TaV3Pt12 (space group Fmm2) was studied in PET-OMAD-S (machine-learned potential), where its shear modulus (Hill average) equals 98.44 GPa, its Young's modulus (Hill average) equals 263.0 GPa, its highest zone-centre vibration of the computed cell equals 251.2 cm⁻¹, its energy of mixing from VPt3 and TaPt3 in the Pmmn structure equals 4.404 meV/atom, its Poisson's ratio (Hill average) equals 0.336 and its longitudinal speed of sound in a polycrystal equals 4.581 km/s.

Within Stillinger-Weber (force field), Hg3S2Se (space group P3m1) is found to have a shear modulus (Hill average) of 22.19 GPa, a Young's modulus (Hill average) of 59.52 GPa, an elastic constant C11 of 95.06 GPa, an elastic constant C12 of 48.01 GPa, an elastic constant C13 of 44.28 GPa and an elastic constant C33 of 97.94 GPa.

Within MACE-MPA-0 (machine-learned potential), SrCuCrAs2 (space group I-4m2) is found to have a shear modulus (Hill average) of 23.00 GPa, a Young's modulus (Hill average) of 60.11 GPa, an elastic constant C11 of 99.04 GPa, an elastic constant C12 of 25.12 GPa, an elastic constant C13 of 40.92 GPa and an elastic constant C33 of 60.88 GPa.

FeRhS4 (space group P2_1/c) was studied in SevenNet-0 (machine-learned potential), where its shear modulus (Hill average) equals 43.49 GPa, its Young's modulus (Hill average) equals 117.1 GPa, its Poisson's ratio (Hill average) equals 0.346, its longitudinal speed of sound in a polycrystal equals 5.814 km/s, its transverse speed of sound in a polycrystal equals 2.823 km/s and its elastic Debye temperature equals 386.8 K.

Within MACE-MPA-0 (machine-learned potential), FeCo2Ni2 (space group R3m) is found to have a shear modulus (Hill average) of 85.04 GPa, a Young's modulus (Hill average) of 221.1 GPa, an elastic constant C11 of 324.1 GPa, an elastic constant C12 of 125.3 GPa, an elastic constant C13 of 98.88 GPa and an elastic constant C33 of 360.9 GPa.

Cs2KRbTeSe5 (space group Cm) was studied in PET-OMAD-S (machine-learned potential), where its shear modulus (Hill average) equals 8.52 GPa, its Young's modulus (Hill average) equals 21.60 GPa, its highest zone-centre vibration of the computed cell equals 227.7 cm⁻¹, its energy of mixing from Cs2KRbTe6 and Cs2KRbSe6 in the Cm structure equals -23.14 meV/atom, its Poisson's ratio (Hill average) equals 0.267 and its longitudinal speed of sound in a polycrystal equals 2.451 km/s.

Within r2SCAN, cubic BaZrO3 is found to have a shear modulus (Hill average) of 100.5 GPa, a Young's modulus (Hill average) of 250.3 GPa, an elastic constant C11 of 319.1 GPa, an elastic constant C12 of 85.55 GPa, an elastic constant C44 of 90.96 GPa and a Poisson's ratio (Hill average) of 0.245. As measured, it has a shear modulus of 103 GPa, a Young's modulus of 243 GPa and a Poisson's ratio of 0.237 (polycrystal, 96% dense, 298 K).

Zn2Ge2P3As (space group C2) was studied in SevenNet-l3i5+D3(BJ) (machine-learned potential), where its shear modulus (Hill average) equals 28.52 GPa, its Young's modulus (Hill average) equals 76.02 GPa, its highest zone-centre vibration of the computed cell equals 347.6 cm⁻¹, its Poisson's ratio (Hill average) equals 0.333, its longitudinal speed of sound in a polycrystal equals 5.021 km/s and its transverse speed of sound in a polycrystal equals 2.514 km/s.

Within PET-OMat-S (machine-learned potential), Ti2Ru3Ni2Al3 (space group P4mm) is found to have a shear modulus (Hill average) of 96.63 GPa, a Young's modulus (Hill average) of 245.9 GPa, an elastic constant C11 of 308.4 GPa, an elastic constant C12 of 121.8 GPa, an elastic constant C13 of 108.5 GPa and an elastic constant C33 of 325.9 GPa.

Ti4AlSiN2 (space group P-6m2) was studied in PET-MAD-S 1.6 (machine-learned potential), where its shear modulus (Hill average) equals 115.0 GPa, its Young's modulus (Hill average) equals 276.1 GPa, its elastic constant C11 equals 271.5 GPa, its elastic constant C12 equals 58.21 GPa, its elastic constant C13 equals 109.0 GPa and its elastic constant C33 equals 302.9 GPa.

Within PET-MAD-S 1.6 (machine-learned potential), Ti3Si5C8 (space group R3m) (remark: doubtful: the cell is unstable against strain in DFT) is found to have a shear modulus (Hill average) of 115.2 GPa, a Young's modulus (Hill average) of 287.1 GPa, an elastic constant C11 of 390.4 GPa, an elastic constant C12 of 99.57 GPa, an elastic constant C13 of 72.96 GPa and an elastic constant C33 of 425.1 GPa.

Within MACE-MPA-0 (machine-learned potential), ZrAuCu (space group I4mm) is found to have a shear modulus (Hill average) of 24.07 GPa, a Young's modulus (Hill average) of 68.20 GPa, an elastic constant C11 of 136.9 GPa, an elastic constant C12 of 131.6 GPa, an elastic constant C13 of 122.7 GPa and an elastic constant C33 of 225.6 GPa.

ZrMn6AlSn5 (space group P-6m2) was studied in SevenNet-0 (machine-learned potential), where its shear modulus (Hill average) equals 48.94 GPa, its Young's modulus (Hill average) equals 124.6 GPa, its elastic constant C11 equals 147.5 GPa, its elastic constant C12 equals 56.53 GPa, its elastic constant C13 equals 51.39 GPa and its elastic constant C33 equals 220.4 GPa.

Within SevenNet-l3i5 (machine-learned potential), Y3GaCu4O8 (space group C2/m) is found to have a shear modulus (Hill average) of 33.36 GPa, a Young's modulus (Hill average) of 91.23 GPa, a highest zone-centre vibration of the computed cell of 713.2 cm⁻¹, an energy of mixing from YCuO2 and GaCuO2 in the P63/mmc structure of 52.76 meV/atom, a Poisson's ratio (Hill average) of 0.367 and a longitudinal speed of sound in a polycrystal of 5.574 km/s.

Within PET-OMAD-S (machine-learned potential), Nb2WSi6 (space group C222) is found to have a shear modulus (Hill average) of 125.8 GPa, a Young's modulus (Hill average) of 305.7 GPa, a Poisson's ratio (Hill average) of 0.215, a longitudinal speed of sound in a polycrystal of 6.988 km/s, a transverse speed of sound in a polycrystal of 4.211 km/s and an elastic Debye temperature of 575.3 K.

Within PET-MAD-S 1.6 (machine-learned potential), Y2Cu3Al2 (space group C2/m) is found to have a shear modulus (Hill average) of 36.17 GPa, a Young's modulus (Hill average) of 93.95 GPa, a highest zone-centre vibration of the computed cell of 304.2 cm⁻¹, a Poisson's ratio (Hill average) of 0.299, a longitudinal speed of sound in a polycrystal of 4.785 km/s and a transverse speed of sound in a polycrystal of 2.563 km/s.

Within MACE-MPA-0 (machine-learned potential), LaYNiCu (space group Amm2) is found to have a shear modulus (Hill average) of 16.99 GPa, a Young's modulus (Hill average) of 46.02 GPa, a Poisson's ratio (Hill average) of 0.354, a longitudinal speed of sound in a polycrystal of 3.412 km/s, a transverse speed of sound in a polycrystal of 1.620 km/s and an elastic Debye temperature of 192.4 K.

BaSrAg6In (space group P3m1) was studied in PET-MAD-S 1.6 (machine-learned potential), where its shear modulus (Hill average) equals 12.15 GPa, its Young's modulus (Hill average) equals 33.70 GPa, its highest zone-centre vibration of the computed cell equals 132.6 cm⁻¹, its energy of mixing from Sr2Ag6In and Ba2Ag6In in the P-3m1 structure equals 5.022 meV/atom, its Poisson's ratio (Hill average) equals 0.387 and its longitudinal speed of sound in a polycrystal equals 2.953 km/s.

Li2ZnGeO4 (space group Pmn2_1) was studied in MACE-MPA-0 (machine-learned potential), where its shear modulus (Hill average) equals 43.16 GPa, its Young's modulus (Hill average) equals 111.0 GPa, its Poisson's ratio (Hill average) equals 0.286, its longitudinal speed of sound in a polycrystal equals 6.040 km/s, its transverse speed of sound in a polycrystal equals 3.305 km/s and its elastic Debye temperature equals 488.4 K.

RhPt4 (space group I4/m) was studied in SevenNet-l3i5 (machine-learned potential), where its shear modulus (Hill average) equals 62.92 GPa, its Young's modulus (Hill average) equals 173.5 GPa, its elastic constant C11 equals 308.2 GPa, its elastic constant C12 equals 195.1 GPa, its elastic constant C13 equals 212.8 GPa and its elastic constant C33 equals 288.2 GPa.

Within MACE-MPA-0 (machine-learned potential), L12 AgCu3 is found to have a shear modulus (Hill average) of 42.28 GPa, a Young's modulus (Hill average) of 113.2 GPa, an elastic constant C11 of 146.6 GPa, an elastic constant C12 of 102.9 GPa, an elastic constant C44 of 65.66 GPa and a Poisson's ratio (Hill average) of 0.339.

Au2Ag7 (space group P-31m) was studied in EAM (force field), where its shear modulus (Hill average) equals 32.19 GPa, its Young's modulus (Hill average) equals 88.01 GPa, its elastic constant C11 equals 167.9 GPa, its elastic constant C12 equals 90.52 GPa, its elastic constant C13 equals 75.66 GPa and its elastic constant C33 equals 172.3 GPa.

FrNa2SbS4 (space group I-42m) was studied in PET-MAD-S 1.6 (machine-learned potential), where its shear modulus (Hill average) equals 8.66 GPa, its Young's modulus (Hill average) equals 23.07 GPa, its elastic constant C11 equals 43.12 GPa, its elastic constant C12 equals 21.70 GPa, its elastic constant C13 equals 14.19 GPa and its elastic constant C33 equals 27.38 GPa.

Hg2Zn3S4Se (space group Cm) was studied in PET-MAD-S 1.6+D3(BJ) (machine-learned potential), where its shear modulus (Hill average) equals 22.88 GPa, its Young's modulus (Hill average) equals 61.49 GPa, its Poisson's ratio (Hill average) equals 0.344, its longitudinal speed of sound in a polycrystal equals 3.995 km/s, its transverse speed of sound in a polycrystal equals 1.950 km/s and its elastic Debye temperature equals 232.0 K.